| Crystal | Symmetry | System | Functional | Remark | Result | observed |
|---|---|---|---|---|---|---|
| rhombohedral InCdSbTe | R3m | - | DFT (r2SCAN) | - | formation energy per atom -0.4 eV atom⁻¹ | - |
| orthorhombic Sn7ScO16(110) slab | Immm | - | DFT (r2SCAN) | - | specific surface energy 1.4 J m⁻² | - |
| monoclinic Sn5Se6 | C2/m | - | r2SCAN+rVV10 | - | modulus of rigidity (G) 22 GPa; elastic modulus 56 GPa | - |
| AgInSeS | I212121 | - | r2SCAN+rVV10 | - | volume 26 Å³ per atom | - |
| tetragonal Hf2N (dihafnium nitride) | P42/mnm | (111)-oriented surface | DFT (PBEsol) | - | specific surface energy 2.3 J m⁻² | - |
| Tl6Si2O7 | P-3 | - | r2SCAN+rVV10 | - | volume 21 Å³ per atom | - |
| B1 lead(II) telluride | - | - | r2SCAN+rVV10 | - | volume 34 Å³ per atom | volume = 33.73 Å³/atom (diffraction) |
| tetragonal Ag2Ti3(001) slab | I4/mmm | - | DFT (r2SCAN) | - | specific surface energy 1.4 J m⁻² | - |
| monoclinic Ho2PbTe4 | P2/m | - | hybrid DFT (HSE06) | 4f levels left out | calculated smallest direct band-gap energy E_g,dir 1.77 eV; calculated E_g^SOC 1.32 eV | - |
| orthorhombic GaMnRbF6 | Pnma | - | DFT (r2SCAN) | - | modulus of rigidity (G) 26 GPa; elastic modulus 65 GPa | - |
| alpha-PbO2-type GeO2 | Pbcn | (110) surface | DFT (PBEsol) | - | specific surface energy 1.3 J m⁻² | - |
| cubic IrFe3 | Fm-3m | - | DFT (r2SCAN) | - | modulus of rigidity (G) 94 GPa; elastic modulus 247 GPa | - |
| orthorhombic Sc3BO6 | Cmc21 | - | DFT (r2SCAN) | - | modulus of rigidity (G) 85 GPa; elastic modulus 220 GPa | - |
| orthorhombic GaTmSr2Se5 | Cmc21 | - | hybrid DFT (HSE06) | 4f levels left out | calculated VBM–CBM gap 2.1 eV | - |
| monoclinic Mo4Sr7O19 | C2/m | - | DFT (r2SCAN) | - | net magnetic moment μ 0.0 μ_B/atom | - |
| hexagonal Ti3AlC2 (titanium aluminum carbide 312) | P63/mmc | - | r2SCAN+rVV10 | - | calculated VBM–CBM gap 0.0 eV | band gap = 0 eV (MAX phase, a metal, no gap) |
| orthorhombic Al2Ag3Ba | Cmcm | elements: metals | DFT (r2SCAN) | - | formation energy E_f of the most favorable swap defect between two different elements 0.30 eV | - |
| monoclinic Zr3AsTe3 | P21/m | face: (1 0 1), rich: Te | DFT (r2SCAN) | - | (101) surface energy γ for the lowest-energy termination at the tellurium-rich limit 0.34 J m⁻² | - |
| low-temperature argyrodite Cu8GeS6 | - | - | DFT (r2SCAN) | - | net magnetic moment μ 0.0 μ_B/atom | - |
| cubic Cu3Zr3O(111) slab | Fd-3m | - | DFT (r2SCAN) | on the Zr side of (111), next to Cu and Zr | r2SCAN dissociative adsorption energy of H2 (adjacent fragments) -1.89 eV | - |
| orthorhombic SnZr2Sc(010) slab | Cmcm | - | DFT (r2SCAN) | - | specific surface energy 1.3 J m⁻² | - |
| TbFe8Al4 | I4/mmm | (301) surface | DFT (r2SCAN) | - | specific surface energy 2.0 J m⁻² | - |
| orthorhombic Ga3Pd4Sm2 | Cmce | - | DFT (r2SCAN) | - | modulus of rigidity (G) 33 GPa; elastic modulus 92 GPa | - |
| monoclinic Zn2TeI3 | P21/c | - | G0W0@r2SCAN (with r2SCAN's spin-orbit coupling added) | - | calculated minimum direct band gap (G0W0+SOC) 3.28 eV; calculated direct QP gap minus fundamental QP gap (G_0W_0, SOC included) 0.02 eV | - |